{"formula": "ordered Ta0.5Nb1.5CN", "sg": "Cm, #8", "case": "+1% axial strain in the [010] direction", "xc": "DFT-LDA", "density of states within about 0.2 eV of the Fermi level [states/eV per atom]": 0.426, "energy relative to the unstrained cell [meV/atom]": 0.490, "uniaxial stress, positive in tension [GPa]": 1.183}
{"formula": "ordered Sn0.5Ge0.5O2", "sg": "P21/c, #14", "xc": "LAK", "hole mass (harmonic mean over directions) [m_e]": 1.520}
{"formula": "ZnYPO", "sg": "R-3m, #166", "case": "+1.6% (10-10) biaxial strain, out-of-plane dimension fixed", "xc": "DFT (PBEsol)", "mean distance to the nearest neighbour [Å]": 2.307, "shortest distance from Y to its first shell of neighbours [Å]": 2.250, "longest distance from Y to its first shell of neighbours [Å]": 2.313}
{"formula": "ordered Ta0.5Nb0.5C", "sg": "P4/mmm, #123", "case": "under biaxial strain of +1% in the (110) plane", "xc": "DFT (PBEsol)", "lattice constant a [Å]": 3.158, "lattice constant c [Å]": 4.478, "density [g/cm³]": 11.08, "mean distance to the nearest neighbour [Å]": 2.217, "shortest distance from C to its first shell of neighbours [Å]": 2.217, "longest distance from C to its first shell of neighbours [Å]": 2.248}
{"formula": "ZnSiO3 (zinc metasilicate)", "sg": "R32, #155", "xc": "MACE-MPA-0 (machine-learned potential)", "elastic constant C44 [GPa]": 78.94}
{"formula": "ordered AgTa0.5Nb0.5O3", "sg": "C2/c, #15", "xc": "DFT (PBE)", "volume [Å³/atom]": 14.6}
{"formula": "MoCo2B4", "sg": "Immm", "case": "+1.5% biaxial strain in the (010) plane", "xc": "vdW-DF-cx", "computed band gap [eV]": 0.00}
{"formula": "In7P5As2", "sg": "R3m", "case": "+1.2% uniaxial strain along [0001]", "xc": "DFT (PBEsol)", "lattice constant a [Å]": 4.188, "lattice constant c [Å]": 72.88, "density [g/cm³]": 4.988, "mean distance to the nearest neighbour [Å]": 2.571, "shortest distance from P to its first shell of neighbours [Å]": 2.559, "longest distance from P to its first shell of neighbours [Å]": 2.564}
{"formula": "Pt3Zn3Ge2", "sg": "R3m", "xc": "PET-OMAD-S (machine-learned potential)", "volume [Å³/atom]": 16.3}
{"formula": "AlCuRu2", "sg": "Pmn21, #31", "case": "under biaxial strain of +4.5% in the (001) plane", "xc": "WC", "density of states within about 0.2 eV of the Fermi level [states/eV per atom]": 0.859}
{"formula": "InYGeSiO7", "sg": "P1, #1", "case": "under biaxial strain of -1% in the (001) plane", "xc": "DFT (PBE)", "mean electron effective mass [m_e]": 0.40}
{"formula": "ordered In0.5Al0.5P0.5As0.5", "sg": "P3m1, #156", "case": "-2.4% (0001) biaxial strain, out-of-plane dimension fixed", "xc": "PET-OMAD-S (machine-learned potential)", "lowest optical phonon at the zone centre (negative if imaginary) [cm⁻¹]": 56.26}
{"formula": "Al2B3N4P", "sg": "Cm, #8", "xc": "DFT (PBEsol)", "density [g/cm³]": 3.294, "mean distance to the nearest neighbour [Å]": 1.668, "lattice constant a [Å]": 9.215, "lattice constant b [Å]": 2.898, "lattice constant c [Å]": 7.235, "β of the conventional cell [°]": 115.2}
{"formula": "ordered Zr0.25Ti0.75Si", "sg": "P21/m, #11", "xc": "PET-MAD-S 1.6 (machine-learned potential)", "lowest optical phonon at the zone centre (negative if imaginary) [cm⁻¹]": 127.6}
{"formula": "MgLaYO4", "sg": "I4mm", "xc": "HSE06@PBE", "computed band gap [eV]": 4.55}
{"formula": "Ti4CoMgO8", "sg": "F-43m, #216", "xc": "MACE-MPA-0 (machine-learned potential)", "shear modulus (Hill average) [GPa]": 47.16, "Young's modulus (Hill average) [GPa]": 130.2, "elastic constant C11 [GPa]": 236.3, "elastic constant C12 [GPa]": 153.0, "elastic constant C44 [GPa]": 51.21, "Poisson's ratio (Hill average)": 0.380}
{"formula": "FeSi", "sg": "F-43m", "xc": "PET-OMat-S (machine-learned potential)", "volume [Å³/atom]": 17.2}
{"formula": "TiHf2C3", "sg": "P2/m, #10", "case": "under biaxial strain of -1.2% in the (001) plane", "xc": "DFT (PBEsol)", "longest distance from C to its first shell of neighbours [Å]": 2.290, "strain normal to the (001) plane [%]": 0.704}
{"formula": "ordered Cd0.8Hg0.2Te", "sg": "Imm2, #44", "xc": "Stillinger-Weber (force field)", "lowest optical phonon at the zone centre (negative if imaginary) [cm⁻¹]": 39.81}
{"formula": "ZnSnO3 (zinc metastannate)", "sg": "Pnma, #62", "xc": "r2SCAN meta-GGA", "computed band gap [eV]": 2.00, "expt.": "ZnSnO3 (R-3): band gap = 3.7 eV (powder, optical absorption)"}
{"formula": "ordered MgZr0.5Ti0.5O3", "sg": "P4/mmm, #123", "xc": "DFT (PBEsol)", "density [g/cm³]": 3.813, "mean distance to the nearest neighbour [Å]": 2.071, "lattice constant a [Å]": 3.965, "lattice constant c [Å]": 7.858, "mean distance from the Mg site to its 12 nearest neighbours [Å]": 2.801}
{"formula": "Ta2O5 (tantalum pentoxide)", "sg": "Pmmn, #59", "case": "under biaxial strain of -0.5% in the (001) plane", "xc": "DFT (PBE)", "computed band gap [eV]": 2.37, "expt.": "unstrained Ta2O5 (phase not stated): band gap = 4.0 eV"}
{"formula": "beta-diniobium nitride", "xc": "DFT (PBE)", "density of states within about 0.2 eV of the Fermi level [states/eV per atom]": 0.388}
{"formula": "ordered PtTe0.5Se1.5", "sg": "P2/m, #10", "case": "under biaxial strain of +1% in the (001) plane", "xc": "r2SCAN+D3(BJ)", "remark": "doubtful", "density of states within about 0.4 eV of the Fermi level [states/eV per atom]": 0.242}